Simulation summary

crystal	symmetry	method	result	measured
monoclinic IrICl2	C2/m	hybrid DFT (HSE06)	computed band gap 2.34 eV	-
TiCo3	I4/mmm	DFT (r2SCAN)	volume 11.8 Å³/atom	TiCo3 (Pm-3m): volume = 11.80 Å³/atom (diffraction)